Computed values

crystal	space group	system	functional	remark	result	measured
rhombohedral CuCrS2	R3m	-	r²SCAN+rVV10	-	bulk modulus 105 GPa	-
rhombohedral AgBiTeSe	R3m	-	HSE06+D3	-	magnetic moment 0.00 μB per atom	-
hexagonal TlMo3Te3	P63/m	(11-20) face	r²SCAN+rVV10	-	surface energy 0.33 J/m²	-
beta-BiFeO3	-	-	r²SCAN+U	-	volume 12.0 Å³ per atom	BiFeO3 (R3c): volume = 12.36 Å³/atom (296 K, diffraction)
trigonal KAu3SnSi2Te6	P312	(20-21) face	r²SCAN+rVV10	-	surface energy 0.40 J/m²	-
TlS	Fm-3m	(111) surface	PBEsol	-	work function 4.00 eV	-
tetragonal Pd5InAs	P4/mmm	-	r2SCAN	-	formation energy -0.53 eV per atom	-
triclinic MgCrV(PO4)2F2	P-1	-	r²SCAN+U	-	volume 11.6 Å³ per atom	-
hexagonal Li2O2	P-6	-	r2SCAN	without LO-TO splitting	highest zone-center phonon 880 cm⁻¹	Li2O2 (P63/mmc): highest zone-centre phonon = 788 cm⁻¹ (powder, Raman)
monoclinic TiO2	C2/m	-	B3LYP	-	formation energy -3.30 eV per atom	TiO2 (phase not stated): formation enthalpy = -939.7 kJ/mol (298.15 K)
α-B2O3	-	-	HSE06	-	calculated band gap 8.47 eV	band gap = 9.0 eV (α, hexagonal)
ternary skutterudite Ge3Ir2Se3	R-3	-	r2SCAN	-	lattice thermal conductivity along a at 300 K by the Boltzmann equation in r2SCAN 9.95 W/(m K); lattice thermal conductivity along b at 300 K by the Boltzmann equation in r2SCAN 9.95 W/(m K); lattice thermal conductivity along c at 300 K by the Boltzmann equation in r2SCAN 9.37 W/(m K); free path beyond which half of the heat is carried at 300 K by the Boltzmann equation in r2SCAN 119.2 nm; mean lattice thermal conductivity with one isotope of each element at 300 K by the Boltzmann equation in r2SCAN 10.02 W/(m K); share of the heat-carrying phonons' scattering that is by four-phonon collisions at 300 K by the Boltzmann equation in r2SCAN 2.2 %	-
orthorhombic Ca2Y3Bi4Hf3O8	Amm2	-	PBEsol	-	density 8.35 g/cm³; energy above competing phases 23 meV/atom; states at Fermi level 0.14 per eV per atom	-
tetragonal Tl4BaSe7	P4212	-	r²SCAN+rVV10	-	magnetic moment 0.00 μB per atom	-
orthorhombic CaYFeO4	Cmc21	-	r²SCAN+U	-	formation energy -2.92 eV per atom	-
fersmite (CaNb2O6)	-	-	HSE06, on the structure from r²SCAN, of the electrons alone, at long wavelengths	-	birefringence in HSE06 0.102; refractive index in HSE06 2.030	refractive index = 2.19 (along c, immersion in S-Se melts)
cubic ScHfCo4	F-43m	-	r²SCAN, Reuss's bound at 300 K	-	Reuss bulk modulus at 300 K by r2SCAN 152.6 GPa	-
orthorhombic Ni4TaNb4Sb3O24	Cmm2	-	r²SCAN+U	-	largest atomic moment 1.71 μB; magnetisation 0.00 T; lead of parallel spins over the best other order -5 meV per magnetic atom	-
cubic KNa2As	Fm-3m	-	HSE06	-	calculated least direct gap 1.33 eV	-
layered perovskite Nd2Ti2O7	-	-	HSE06	4f levels left out	calculated band gap 4.54 eV	-
CaHf6TiCo6PtSb7As	R3m	-	r2SCAN	-	density 9.88 g/cm³	-
tetragonal TiWO5	P4/n	-	r²SCAN+U	-	formation energy -2.58 eV per atom	-
triclinic CsLaIn4I8	P1	-	r²SCAN+rVV10	-	shear modulus 6 GPa; Young's modulus 16 GPa	-
SrCuP3	P212121	-	a search for other structures (r²SCAN, from learned potentials' guesses)	-	height above the crystal of the lowest other structure that a search finds 19 meV per atom	-
orthorhombic ordered Be2Al2CSe1.5S1.5	Pmm2	-	HSE06	-	calculated band gap 2.08 eV	-
orthorhombic KTlBaZn2Si2Te8	P222	-	HSE06	-	calculated band gap 1.71 eV	-
Ba2BiO4	I4/mmm	(112) surface	r2SCAN	-	work function 2.41 eV	-
monoclinic BaY4Ge3Si2O17	P21/m	-	fully quasi-harmonic phonons in HSE06 (with r²SCAN's k-mesh correction)	-	mean linear thermal expansion at 300 K in the full quasi-harmonic approximation by HSE06 3.6 10⁻⁶/K	-
monoclinic AlSbB2O6	C2/c	-	r2SCAN	-	quadrupole coupling of ¹²¹Sb 4.92 mm/s	-
tetragonal HgSiN2	I-42d	-	r2SCAN	-	density 8.77 g/cm³; energy above competing phases 410 meV/atom; cohesive energy 4.01 eV/atom	-
LiCrO2	Pnma	-	r²SCAN+rVV10	-	magnetic moment 0.00 μB per atom	-
rhombohedral Ag4Mn3O8	R32	-	r²SCAN+U	-	formation energy -1.22 eV per atom	-